Relaxed structures from a DFT study of Re on Ca's site in CaF2 (Fm-3m)

They can include metastable forms and reference structures, such as a clean host or a free molecule. Learned potentials proposed many of the starting structures, and made any amorphous part.

A periodic cell (Ca19F40Re, charge -4, atomic moments summing to 2.8 μB), relaxed in r2SCAN:
60
Lattice="-2.7192 5.4383 8.1575 8.1575 5.4383 2.7192 -8.1575 5.4383 -2.7192" pbc="T T T"
F -4.013 6.815 -1.279
F -6.684 6.888 -1.209
Ca -2.537 8.236 -0.062
Ca -2.724 2.711 -0.005
Ca -5.404 5.471 0.012
Ca 0.023 5.384 0.09
F -4.076 4.098 1.289
F -1.386 4.09 1.32
F 1.339 4.06 1.439
F -6.748 6.788 1.425
F -1.346 6.776 1.371
F -4.066 6.883 1.358
F 3.992 6.854 1.418
F -4.132 9.58 1.431
F 3.992 4.193 1.519
F 1.304 6.72 1.471
F -1.513 9.374 1.64
F 1.626 9.297 1.71
Ca -2.724 5.514 2.672
Ca -2.702 10.889 2.737
Ca -0.019 2.674 2.789
Ca 2.684 5.503 2.796
Ca -5.501 8.221 2.776
Ca 0.017 8.173 2.777
F -8.392 8.406 3.012
F -1.449 4.093 3.871
F -1.351 6.788 4.042
F -4.039 6.896 4.029
F 1.372 4.133 4.059
F 4.022 6.844 4.127
F -4 9.556 4.13
F -1.349 12.129 4.1
F -4.011 12.258 4.062
F 1.328 6.834 4.193
F 6.67 6.912 4.205
F -1.298 9.507 4.235
F -6.628 9.648 4.173
F 1.368 9.577 4.251
Ca -0.153 5.287 5.529
Ca -2.676 8.113 5.497
Ca 2.699 8.19 5.543
Ca -5.348 10.962 5.495
Ca -2.628 13.625 5.538
Ca 0.017 10.961 5.554
F 4.023 9.698 6.547
F -4.23 6.953 6.699
F -1.129 7.009 6.696
F -4.021 9.501 6.817
F -6.691 9.586 6.787
F 1.441 6.823 6.884
F -1.347 9.519 6.906
F 1.306 9.555 6.886
F -3.967 12.054 6.899
F 1.484 12.204 6.91
F -1.343 12.053 6.969
Re -2.542 15.71 7.55
Ca -0.097 13.683 8.08
Ca 2.846 10.811 8.216
Ca 0.054 8.155 8.252
F 3.249 8.621 8.612

A periodic cell (Ca19F40Re, charge -4, atomic moments summing to 2.8 μB), relaxed in r2SCAN:
60
Lattice="-2.7192 5.4383 8.1575 8.1575 5.4383 2.7192 -8.1575 5.4383 -2.7192" pbc="T T T"
F -4.038 4.018 -1.334
F -6.068 7.547 -0.594
Ca -5.478 5.471 -0.097
Ca -2.738 2.668 0.031
Ca -0.063 5.463 0.036
Ca -2.741 8.162 -0.012
F -4.166 4.034 1.333
F -1.468 4.093 1.332
F -4.116 6.767 1.344
F -1.445 6.763 1.326
F 4.016 4.071 1.391
F 3.921 6.736 1.442
F 1.256 6.82 1.378
F -4.169 9.481 1.382
F 1.162 4.267 1.454
F -1.516 9.377 1.489
F 1.423 9.355 1.548
F -6.885 6.681 1.559
Ca 0.002 2.683 2.696
Ca -2.802 5.378 2.686
Ca 2.621 5.361 2.738
Ca -5.501 8.088 2.744
Ca -2.738 10.825 2.73
Ca -0.075 8.155 2.813
F -9.292 9.219 3.84
F -1.504 6.716 3.935
F -1.415 4.052 3.976
F -4.17 6.676 3.984
F 1.344 6.719 4.018
F 3.973 6.742 4.11
F -6.708 9.449 4.143
F -4.054 9.409 4.09
F 1.346 9.531 4.109
F -1.427 9.569 4.119
F -4.014 12.177 4.08
F 1.282 4.04 4.182
F -1.344 12.201 4.163
F 6.579 6.905 4.281
Ca 2.585 8.109 5.433
Ca -2.713 13.595 5.426
Ca -5.367 10.781 5.454
Ca -0.047 10.762 5.537
Ca -0.094 5.552 5.578
Ca -2.572 8.04 5.634
F -0.209 7.901 5.691
F -4.434 7.037 6.547
F 4.042 9.426 6.739
F 1.586 6.681 6.85
F -4.061 9.559 6.84
F -6.579 12.128 6.791
F -4.02 12.229 6.779
F 1.423 9.536 6.87
F -1.387 12.182 6.859
F 1.301 12.203 6.911
F -1.401 9.648 6.96
Re -2.103 5.977 7.881
Ca -0.052 8.036 8.106
Ca 2.71 10.845 8.198
Ca -0.05 13.616 8.208
F 3.954 9.396 9.408

A periodic cell (Ca19F40Re, charge -5, atomic moments summing to 2.2 μB), relaxed in r2SCAN:
60
Lattice="-2.7192 5.4383 8.1575 8.1575 5.4383 2.7192 -8.1575 5.4383 -2.7192" pbc="T T T"
F -3.985 4.028 -1.28
F -6.448 7.336 -0.993
Ca -5.605 5.444 -0.192
Ca -2.679 2.643 -0.036
Ca -2.561 8.272 0.209
Re -0.126 10.22 0.775
F -1.446 4.105 1.217
F -4.083 4.049 1.293
F 3.852 4.183 1.3
F -1.335 6.644 1.283
F -4.193 6.713 1.266
F -4.241 9.582 1.267
F 4.013 6.84 1.356
F 1.383 6.89 1.387
F -6.827 6.824 1.493
F 1.082 4.32 1.599
Ca -2.75 5.465 2.614
F -2.599 8.299 2.647
Ca 2.619 5.502 2.71
Ca -5.366 8.16 2.686
Ca -0.155 8.255 2.671
Ca -2.545 10.696 2.683
Ca -0.053 2.695 2.78
F -9.448 9.41 3.724
F -1.49 3.99 3.895
F -4.18 6.696 4.03
F 4.025 6.781 4.026
F -4.024 12.235 4.001
F -1.364 6.571 4.081
F 1.315 6.837 4.1
F -6.712 9.436 4.064
F 1.424 9.535 4.149
F -4.16 9.584 4.131
F 1.278 4.101 4.194
F -1.352 12.178 4.2
F 6.601 7.014 4.282
F -1.305 9.507 4.431
Ca -2.789 8.057 5.257
Ca 2.793 8.168 5.363
Ca -2.77 13.569 5.405
Ca -5.503 10.87 5.475
Ca 0.055 10.894 5.531
F -8.165 10.953 5.52
Ca 0.017 5.499 5.589
F -1.22 7.145 6.544
F -4.175 6.839 6.645
F 1.554 6.826 6.713
F -3.964 9.463 6.74
F 4.073 9.537 6.693
F -3.964 12.094 6.704
F 1.45 9.466 6.787
F 1.365 12.24 6.848
F -1.318 12.28 6.832
F -6.505 12.4 6.839
F -1.139 9.665 7.104
Ca 0.116 7.997 8.135
Ca -2.674 10.907 8.144
Ca 2.64 10.871 8.2
Ca -0.222 13.884 8.193
F 3.783 9.275 9.244

A periodic cell (Ca19F40Re, atomic moments summing to 2.8 μB), relaxed in r2SCAN with forces of up to 0.11 eV/Å left:
60
Lattice="-2.7192 5.4383 8.1575 8.1575 5.4383 2.7192 -8.1575 5.4383 -2.7192" pbc="T T T"
F -6.936 6.653 -1.434
F -4.136 6.808 -1.352
Re 0.001 0 0
Ca -2.744 2.758 0.002
Ca -5.438 5.403 0.01
Ca 0.001 5.44 0
Ca -2.719 8.172 0
F -1.35 4.166 1.336
F -6.79 6.796 1.311
F -4.068 6.801 1.329
F -1.221 9.662 1.276
F 1.383 3.99 1.358
F -4.089 4.087 1.392
F 1.333 6.705 1.378
F 4.033 6.777 1.37
F -1.372 6.888 1.38
F -4.019 9.516 1.364
F 1.526 9.324 1.504
Ca -0.023 2.724 2.724
Ca 2.722 5.422 2.719
Ca -2.71 5.453 2.718
Ca 0.027 8.143 2.745
Ca -5.435 8.159 2.701
Ca -2.718 10.92 2.724
F -9.348 9.329 3.944
F -1.37 4.083 4.026
F -4.07 6.801 4.016
F -1.367 9.518 4.025
F 1.371 4.075 4.076
F -1.35 6.799 4.134
F 1.354 6.785 4.095
F 4.018 6.791 4.076
F -6.734 9.526 4.083
F -4.071 9.531 4.065
F 1.353 9.515 4.143
F -4.087 12.242 4.082
F -1.347 12.234 4.133
F 6.631 6.988 4.215
Ca 0 5.396 5.435
Ca -2.745 8.174 5.413
Ca -5.438 10.895 5.44
Ca -0.007 10.864 5.442
Ca -2.694 13.593 5.435
Ca 2.718 8.158 5.458
F -4.243 6.992 6.654
F 1.302 6.8 6.795
F -1.345 9.428 6.779
F -6.75 9.54 6.789
F 1.351 9.515 6.829
F 4.073 9.52 6.847
F -4.05 9.612 6.781
F -1.367 12.151 6.823
F 1.372 12.229 6.766
F -4.1 12.327 6.801
F -1.496 6.655 6.882
Ca 2.72 10.913 8.149
Ca 0.002 8.145 8.159
Ca 0.027 13.558 8.157
F 1.418 9.508 9.511
F 4.219 9.663 9.593

A periodic cell (Ca38F78Re, charge +3, atomic moments summing to 2 μB), relaxed in r2SCAN:
117
Lattice="-8.1575 5.4383 8.1575 -8.1575 -8.1575 5.4383 8.1575 5.4383 8.1575" pbc="T T T"
Re 0.001 0 0
F -1.178 -1.157 1.167
Ca -2.798 -0.002 2.801
F -1.366 -1.361 3.994
F -1.367 1.382 3.971
F 1.369 1.381 3.971
F -4.061 -4.062 4.079
F -4.09 -1.366 4.089
F -4.095 1.358 4.094
Ca -5.362 -5.358 5.439
Ca -5.452 -0.027 5.441
Ca 0 0.003 5.416
Ca -2.72 2.728 5.43
Ca 2.723 2.728 5.43
Ca -2.707 -2.714 5.466
F -6.991 -6.988 6.603
F -1.356 1.363 6.735
F 1.357 1.364 6.737
F -6.791 -4.158 6.798
F -4.071 -4.067 6.803
F -6.817 -1.36 6.798
F -4.08 -1.359 6.795
F -1.342 -1.36 6.797
F -4.072 1.35 6.79
F -6.791 1.44 6.795
F -4.173 4.071 6.785
F -1.394 4.097 6.791
F 1.396 4.096 6.79
F 4.177 4.072 6.79
F -6.983 4.266 7.002
Ca -2.708 -0.003 8.126
Ca 0 2.743 8.111
Ca -8.156 -5.338 8.238
Ca -5.45 -2.691 8.152
Ca -8.156 0.023 8.163
Ca -5.361 2.638 8.156
Ca -2.745 5.437 8.158
F -6.999 4.273 9.337
F -4.095 -4.076 9.498
F -9.511 -4.037 9.53
F -6.8 -4.036 9.532
F -4.088 -1.353 9.507
F -9.513 -1.298 9.522
F -6.799 -1.299 9.519
F -4.062 1.343 9.513
F -1.358 1.372 9.476
F 1.357 1.372 9.473
F -9.524 1.47 9.538
F -6.789 1.467 9.539
F -4.179 4.069 9.525
F -1.396 4.071 9.498
F 1.393 4.071 9.499
F 4.173 4.068 9.525
F -1.367 -1.358 9.594
Ca -2.798 -2.719 10.796
Ca 0.001 0.082 10.777
Ca -8.156 -2.672 10.901
Ca -10.875 0.009 10.885
Ca -5.436 0.008 10.885
Ca -2.721 2.711 10.868
Ca 2.718 2.711 10.868
Ca -0.001 5.391 10.852
Ca -8.156 2.637 10.977
Ca -5.359 5.439 10.957
F -12.332 -1.349 12.229
F -3.981 -1.349 12.228
F -1.368 1.251 12.213
F 1.367 1.251 12.216
F -4.095 1.377 12.24
F -1.358 4.018 12.234
F 1.356 4.018 12.232
F -6.79 4.078 12.16
F -4.069 4.073 12.246
F -1.358 6.755 12.222
F 1.353 6.756 12.223
F -9.551 -1.352 12.254
F -6.763 -1.352 12.254
F -9.514 1.347 12.28
F -6.798 1.347 12.278
F -4.062 6.795 12.255
F -1.17 -1.56 12.422
Ca -0.001 8.058 13.515
Ca -5.413 -2.718 13.596
Ca -8.156 -0.024 13.642
Ca -2.797 0.082 13.597
Ca -5.449 2.723 13.627
Ca -0.001 2.696 13.59
Ca -2.707 5.41 13.601
F -1.165 -1.542 14.756
F -12.332 -1.351 14.964
F -9.552 -1.376 14.963
F -6.762 -1.378 14.962
F -3.982 -1.352 14.967
F -1.367 1.28 14.958
F -9.514 1.356 15.016
F -6.801 1.356 15.018
F -4.086 1.369 14.963
F -6.816 4.079 14.956
F -4.078 4.078 14.958
F -1.34 4.079 14.955
F -4.086 6.787 14.95
F -1.366 6.876 14.954
F -1.158 9.701 15.147
Ca -10.88 -0.009 16.323
Ca -5.438 -0.009 16.324
Ca -8.157 2.716 16.338
Ca -2.705 2.747 16.312
Ca -5.45 5.433 16.287
Ca -2.796 8.076 16.314
F -4.062 1.362 17.659
F -4.067 4.085 17.665
F -4.096 6.78 17.674
F -9.527 1.338 17.782
F -6.79 1.338 17.783
F -6.791 4.08 17.757
Ca -5.361 2.72 18.954
F -6.991 3.883 20.582

A periodic cell (Ca38F78Re, charge +1), relaxed in r2SCAN:
117
Lattice="-8.1575 5.4383 8.1575 -8.1575 -8.1575 5.4383 8.1575 5.4383 8.1575" pbc="T T T"
Re -0.002 0 0.003
F -1.254 -1.253 1.256
Ca -2.722 -0.002 2.725
F -1.362 -1.361 4.04
F -1.361 1.367 4.034
F 1.362 1.366 4.032
F -4.082 -4.081 4.08
F -4.078 -1.36 4.077
F -4.077 1.356 4.076
Ca -5.437 -5.433 5.438
Ca -2.721 -2.721 5.445
Ca -5.443 -0.007 5.436
Ca 0 0.002 5.429
Ca -2.72 2.723 5.435
Ca 2.719 2.724 5.435
F -6.908 -6.902 6.691
F -6.797 -4.117 6.797
F -4.085 -4.082 6.8
F -6.808 -1.36 6.799
F -4.081 -1.359 6.797
F -1.354 -1.36 6.798
F -6.799 1.397 6.796
F -4.086 1.364 6.797
F -1.36 1.361 6.775
F 1.359 1.361 6.777
F -4.124 4.078 6.794
F -1.374 4.085 6.796
F 1.373 4.085 6.795
F 4.123 4.076 6.796
F -6.909 4.183 6.904
Ca -2.72 0.003 8.15
Ca 0 2.725 8.146
Ca -8.157 -5.428 8.163
Ca -5.441 -2.712 8.159
Ca -8.159 0.01 8.159
Ca -5.437 2.715 8.155
Ca -2.729 5.439 8.157
Ca 2.728 5.438 8.157
F -6.906 4.186 9.412
F -9.514 -4.07 9.513
F -6.801 -4.071 9.515
F -4.076 -4.075 9.518
F -4.078 -1.358 9.52
F -9.516 -1.337 9.519
F -6.799 -1.337 9.517
F -9.519 1.405 9.522
F -6.798 1.406 9.523
F -4.082 1.362 9.512
F -1.358 1.357 9.511
F 1.357 1.357 9.509
F -4.123 4.076 9.519
F -1.373 4.076 9.51
F 1.371 4.077 9.512
F 4.122 4.075 9.519
F -1.362 -1.358 9.554
Ca -8.158 -2.708 10.882
Ca -2.723 -2.717 10.871
Ca -10.877 0.003 10.88
Ca -5.44 0.004 10.88
Ca -0.001 0.006 10.866
Ca -8.158 2.712 10.887
Ca -2.719 2.716 10.873
Ca 2.718 2.716 10.873
Ca -5.436 5.436 10.882
Ca -0.001 5.427 10.871
F -12.281 -1.356 12.235
F -9.53 -1.357 12.241
F -6.786 -1.358 12.243
F -4.035 -1.357 12.233
F -1.361 1.313 12.23
F 1.359 1.313 12.231
F -9.516 1.362 12.245
F -6.801 1.362 12.243
F -4.076 1.356 12.241
F -6.798 4.077 12.2
F -4.081 4.077 12.233
F -1.359 4.056 12.236
F 1.357 4.056 12.234
F -4.083 6.795 12.235
F -1.358 6.79 12.238
F 1.355 6.79 12.24
F -1.252 -1.467 12.341
Ca -8.159 -0.006 13.607
Ca -2.721 0.004 13.598
Ca -5.439 2.716 13.603
Ca 0 2.709 13.594
Ca -2.717 5.431 13.594
Ca -0.003 8.146 13.59
F -1.251 -1.463 14.85
F -12.282 -1.357 14.957
F -9.532 -1.365 14.959
F -6.785 -1.366 14.957
F -4.036 -1.359 14.96
F -1.36 1.323 14.956
F -9.517 1.359 14.976
F -6.799 1.359 14.979
F -4.073 1.356 14.956
F -6.805 4.079 14.956
F -4.078 4.079 14.957
F -1.351 4.079 14.954
F -4.075 6.8 14.953
F -1.361 6.836 14.956
F -1.25 9.622 15.062
Ca -10.878 -0.004 16.318
Ca -5.439 -0.004 16.319
Ca -8.159 2.718 16.325
Ca -2.716 2.726 16.317
Ca -5.439 5.44 16.309
Ca -2.722 8.152 16.314
F -9.521 1.354 17.722
F -6.798 1.352 17.72
F -4.083 1.363 17.678
F -6.798 4.08 17.715
F -4.081 4.079 17.676
F -4.077 6.8 17.673
Ca -5.436 2.721 19.029
F -6.907 3.971 20.498

A periodic cell (Ca38F78Re, charge -1, atomic moments summing to 1.9 μB), relaxed in r2SCAN:
117
Lattice="-8.1575 5.4383 8.1575 -8.1575 -8.1575 5.4383 8.1575 5.4383 8.1575" pbc="T T T"
Ca -2.737 0.003 2.666
F -1.367 -1.365 4.042
F -1.363 1.36 4.04
F -4.076 -4.082 4.083
F -4.077 -1.357 4.083
F -4.074 1.355 4.07
F 1.345 1.352 4.135
Ca -5.462 -5.473 5.447
Ca -2.72 -2.727 5.428
Ca -5.424 0.002 5.446
Ca -0.02 -0.001 5.426
Ca -2.719 2.719 5.432
Ca 2.708 2.694 5.426
F -6.661 3.929 6.659
F -4.073 -4.076 6.801
F -6.803 -4.012 6.795
F -6.794 -1.359 6.799
F -4.069 -1.359 6.797
F -1.372 -1.36 6.8
F -6.804 1.293 6.799
F -4.074 1.356 6.798
F -1.361 1.36 6.788
F 1.348 1.351 6.816
F 4.049 4.007 6.774
F -4.012 4.079 6.8
F -1.326 4.071 6.795
F 1.381 4.078 6.804
F -6.659 -6.647 6.945
Ca -5.424 -2.72 8.149
Ca -8.094 -5.407 8.164
Ca -8.166 -0.02 8.155
Ca -2.72 0.009 8.168
Ca 0.016 2.727 8.153
Ca -5.461 2.752 8.152
Ca -2.698 5.438 8.16
Ca 2.795 5.439 8.159
Re 6.943 5.439 8.17
F -9.503 -4.08 9.524
F -6.775 -4.072 9.53
F -4.075 -4.074 9.523
F -9.518 -1.384 9.531
F -6.795 -1.387 9.513
F -4.078 -1.362 9.514
F -9.538 1.296 9.529
F -6.812 1.29 9.505
F -4.075 1.362 9.514
F -1.348 1.372 9.506
F 1.374 1.375 9.512
F -9.476 3.872 9.504
F 4.054 4.014 9.549
F -4.021 4.09 9.504
F -1.321 4.084 9.514
F 1.379 4.088 9.516
F -1.372 -1.354 9.553
F -6.658 3.919 9.66
Ca -5.471 5.438 10.83
Ca -8.139 -2.726 10.887
Ca -2.744 -2.721 10.928
Ca -10.881 -0.026 10.902
Ca -5.447 0.008 10.85
Ca 0.058 0.029 10.873
Ca -8.098 2.685 10.883
Ca -2.722 2.745 10.854
Ca 2.711 2.713 10.904
Ca 0.018 5.445 10.869
F -9.481 -1.366 12.24
F -6.779 -1.369 12.24
F -4.107 -1.293 12.201
F -6.784 1.343 12.242
F -4.107 1.407 12.223
F -1.38 1.419 12.224
F -4.086 4.089 12.231
F -1.36 4.102 12.227
F 1.363 4.106 12.238
F -4.079 6.8 12.235
F -1.346 6.801 12.232
F 1.381 6.794 12.228
F -12.18 -1.374 12.254
F -1.32 -1.165 12.252
F -9.507 1.348 12.252
F 1.345 1.429 12.251
F -6.817 4.081 12.289
Ca -8.143 -0.007 13.602
Ca -2.795 0.106 13.59
Ca -0.007 2.739 13.599
Ca -5.46 2.752 13.594
Ca -2.727 5.433 13.574
Ca 0.061 8.13 13.594
F -6.776 -1.359 14.949
F -1.316 -1.153 14.939
F -6.81 1.368 14.941
F -4.112 6.751 14.948
F -12.171 -1.363 14.954
F -9.484 -1.352 14.962
F -4.104 -1.288 14.979
F -9.519 1.359 14.967
F -4.112 1.406 14.963
F -1.383 1.414 14.963
F -6.821 4.078 14.957
F -4.086 4.079 14.958
F -1.375 4.08 14.956
F -1.383 6.75 14.952
F -1.318 9.325 14.974
Ca -10.878 -0.002 16.322
Ca -5.448 0.023 16.329
Ca -8.179 2.72 16.33
Ca -2.727 2.724 16.339
Ca -5.461 5.405 16.32
Ca -2.796 8.052 16.32
F -6.814 1.366 17.619
F -6.818 4.075 17.627
F -9.526 1.361 17.718
F -4.081 1.356 17.68
F -4.087 4.067 17.681
F -4.107 6.75 17.692
Ca -5.472 2.717 19.084
F -6.659 4.236 20.252

A periodic cell (Ca38F78Re, charge -3, atomic moments summing to 3.6 μB), relaxed in r2SCAN:
117
Lattice="-8.1575 5.4383 8.1575 -8.1575 -8.1575 5.4383 8.1575 5.4383 8.1575" pbc="T T T"
Re -0.566 -0.49 0.54
F -2.584 -2.576 2.564
Ca -2.665 -0.192 2.65
F -4.141 -4.143 4.121
F -4.083 1.354 4.07
F -1.357 1.364 4.127
F -4.169 -1.331 4.157
F 1.37 1.376 4.156
F -1.307 -1.314 4.271
Ca -2.729 -2.725 5.338
Ca -5.481 -5.49 5.442
Ca -5.443 0.01 5.435
Ca -2.727 2.691 5.421
Ca 0.006 0.024 5.47
Ca 2.733 2.726 5.458
F -6.674 3.952 6.66
F -4.085 -4.081 6.793
F -6.814 -4.048 6.795
F -6.785 -1.386 6.776
F -4.078 -1.371 6.809
F -1.376 -1.359 6.844
F -6.787 1.303 6.776
F -4.069 1.339 6.796
F -1.367 1.363 6.834
F 1.363 1.373 6.842
F -4.03 4.068 6.785
F -1.358 4.058 6.789
F 1.3 4.077 6.791
F 3.947 4.12 6.789
F -6.677 -6.689 6.939
Ca -5.431 -2.74 8.142
Ca -8.148 -0.047 8.124
Ca -5.463 2.716 8.147
Ca -8.153 -5.473 8.162
Ca -2.723 -0.02 8.166
Ca -0.007 2.714 8.183
F -9.461 1.213 9.418
F -9.526 -4.094 9.513
F -6.794 -4.089 9.521
F -4.083 -4.08 9.503
F -9.532 -1.411 9.509
F -6.798 -1.424 9.503
F -4.099 -1.359 9.51
F -1.363 -1.363 9.496
F -6.798 1.239 9.466
F -4.072 1.358 9.512
F -1.376 1.357 9.529
F 1.333 1.356 9.532
F -3.976 4.1 9.491
F -1.348 4.081 9.515
F 1.291 4.082 9.519
F 3.86 4.131 9.46
F -6.472 3.77 9.804
Ca -8.299 2.775 10.85
Ca -8.179 -2.733 10.859
Ca -2.728 -2.721 10.911
Ca -5.47 0.02 10.852
Ca -0.001 -0.029 10.914
Ca -10.877 0.092 10.851
Ca -2.73 2.73 10.867
Ca 2.786 2.713 10.878
Ca -5.466 5.429 10.879
Ca -0.005 5.44 10.874
F -1.494 -1.231 12.125
F -12.187 -1.372 12.221
F -9.505 -1.38 12.214
F -6.836 -1.349 12.209
F -4.157 -1.328 12.217
F -6.799 1.368 12.221
F -4.091 1.374 12.222
F -1.372 1.417 12.237
F 1.341 1.406 12.244
F -4.067 4.082 12.238
F -1.371 4.105 12.229
F 1.336 4.095 12.223
F -4.076 6.806 12.232
F -1.367 6.802 12.201
F 1.355 6.795 12.22
F -9.484 1.27 12.291
F -6.79 4.116 12.344
Ca -10.865 -2.714 13.57
Ca -5.482 -2.689 13.575
Ca -8.152 -0.002 13.585
Ca -2.734 -0.016 13.585
Ca -5.458 2.725 13.569
Ca -0.007 2.719 13.584
Ca -2.723 5.462 13.604
Ca -0.007 8.159 13.607
F -1.68 9.193 14.613
F -12.187 -1.366 14.943
F -9.504 -1.359 14.94
F -4.134 -1.339 14.939
F -9.528 1.361 14.911
F -6.796 1.354 14.929
F -4.094 1.376 14.946
F -1.379 4.041 14.936
F -4.09 4.078 14.944
F -1.318 6.674 14.916
F -4.084 6.796 14.949
F -6.823 -1.35 14.955
F -1.455 -1.17 15.036
F -1.364 1.407 14.951
F -6.802 4.072 14.971
Ca -10.876 0.012 16.296
Ca -5.426 -0.013 16.312
Ca -8.172 2.716 16.293
Ca -2.728 2.709 16.311
Ca -5.458 5.416 16.311
Ca -2.726 8.213 16.444
F -9.508 1.379 17.56
F -6.798 1.359 17.609
F -6.817 4.069 17.638
F -4.179 6.711 17.631
F -4.08 1.348 17.668
F -4.082 4.056 17.66
Ca -5.465 2.719 19.058
F -6.696 4.179 20.285

A periodic cell (Ca38F78Re, charge -2, atomic moments summing to 2.8 μB), relaxed in r2SCAN with forces of up to 0.11 eV/Å left:
117
Lattice="-8.1575 5.4383 8.1575 -8.1575 -8.1575 5.4383 8.1575 5.4383 8.1575" pbc="T T T"
Re -0.633 -0.443 0.629
Ca -2.724 -0.055 2.72
F -4.09 -4.093 4.081
F -4.107 -1.382 4.101
F -1.402 -1.408 4.114
F -4.088 1.356 4.084
F -1.376 1.362 4.053
F 1.363 1.365 4.157
Ca -5.463 -5.481 5.438
Ca -2.731 -2.742 5.433
Ca -5.445 -0.002 5.443
Ca -0.017 -0.01 5.419
Ca -2.725 2.717 5.438
Ca 2.725 2.722 5.459
F -6.605 3.966 6.603
F -4.087 -4.079 6.803
F -6.812 -4.035 6.798
F -6.81 -1.365 6.804
F -4.085 -1.366 6.796
F -1.376 -1.356 6.78
F -6.791 1.282 6.785
F -4.076 1.352 6.79
F -1.361 1.36 6.788
F 1.35 1.356 6.824
F -4.001 4.08 6.796
F -1.336 4.063 6.795
F 1.334 4.075 6.809
F 3.973 4.091 6.817
F -6.631 -6.668 6.957
Ca -5.448 -2.724 8.149
Ca -5.497 2.733 8.141
Ca -8.109 -5.457 8.163
Ca -8.182 0.02 8.174
Ca -2.724 0.008 8.151
Ca 0.005 2.713 8.165
Ca -2.687 5.437 8.155
Ca 2.736 5.432 8.178
F -8.329 3.102 8.326
F -1.359 -1.346 9.446
F -9.506 -4.091 9.518
F -6.79 -4.09 9.526
F -4.09 -4.073 9.508
F -9.526 -1.388 9.522
F -6.807 -1.41 9.519
F -4.099 -1.344 9.493
F -6.794 1.234 9.528
F -4.075 1.365 9.508
F -1.366 1.365 9.508
F 1.346 1.357 9.524
F -3.942 4.106 9.502
F -1.3 4.084 9.52
F 1.357 4.079 9.529
F -9.596 1.31 9.581
F 4.028 4.033 9.562
F -6.425 3.851 9.813
Ca -8.131 2.745 10.819
Ca -8.154 -2.732 10.877
Ca -2.737 -2.693 10.853
Ca -10.893 -0.013 10.887
Ca -5.444 -0.002 10.868
Ca 0 -0.034 10.901
Ca -2.715 2.731 10.86
Ca 2.702 2.697 10.888
Ca -5.41 5.464 10.895
Ca 0.011 5.458 10.886
F -1.512 -1.225 12.076
F -12.188 -1.374 12.248
F -9.493 -1.367 12.227
F -6.81 -1.369 12.239
F -4.147 -1.351 12.236
F -9.518 1.341 12.239
F -6.785 1.358 12.232
F -4.076 1.367 12.222
F -1.358 1.42 12.238
F -4.064 4.077 12.246
F -1.358 4.107 12.235
F 1.349 4.095 12.239
F -1.351 6.807 12.234
F 1.369 6.805 12.233
F 1.343 1.404 12.254
F -6.809 4.09 12.332
F -4.058 6.817 12.254
Ca -2.721 -0.005 13.545
Ca -8.148 0.007 13.575
Ca -5.442 2.727 13.583
Ca -0.009 2.723 13.603
Ca -2.721 5.437 13.598
Ca 0.012 8.176 13.656
F -1.667 9.286 14.588
F -1.262 -1.297 14.857
F -9.516 1.356 14.904
F -6.791 1.358 14.919
F -4.08 1.363 14.94
F -1.381 6.672 14.946
F -12.153 -1.352 14.954
F -9.472 -1.351 14.954
F -6.774 -1.354 14.956
F -4.046 -1.347 14.97
F -1.369 1.329 14.965
F -1.374 4.029 14.959
F -6.798 4.086 14.958
F -4.083 4.073 14.959
F -4.095 6.787 14.954
Ca -10.857 0.012 16.315
Ca -5.435 0.009 16.316
Ca -8.153 2.725 16.286
Ca -2.719 2.701 16.313
Ca -5.443 5.435 16.32
Ca -2.677 8.178 16.29
F -9.502 1.394 17.546
F -6.794 1.372 17.593
F -6.806 4.08 17.63
F -4.067 1.351 17.666
F -4.074 4.07 17.661
F -4.113 6.779 17.679
Ca -5.453 2.734 19.047
F -6.689 4.192 20.282
